Compound; Space group; System; Functional; Result; experiment
Mg2Sr; Fd-3m; -; r2SCAN; lowest ω_opt(Γ) (< 0 if imaginary) 106.1 1/cm; -
Zr₃Ag₂AuAl₃; P6̄2m; -; r2SCAN; ΔH_f -0.37 eV/atom; -
V₃Pd₆Zn₂Cd; Cmmm; -; r2SCAN; avg. distance from Cd to its 12 NNs 2.782 angstrom; -
Fe₃Ge; Fm3̄m; ε_[111] = +2.4%, uniaxial; PBEsol; volume per atom 11.3 A^3/atom; unstrained Fe3Ge (P63/mmc): volume = 12.21 Å³/atom (diffraction)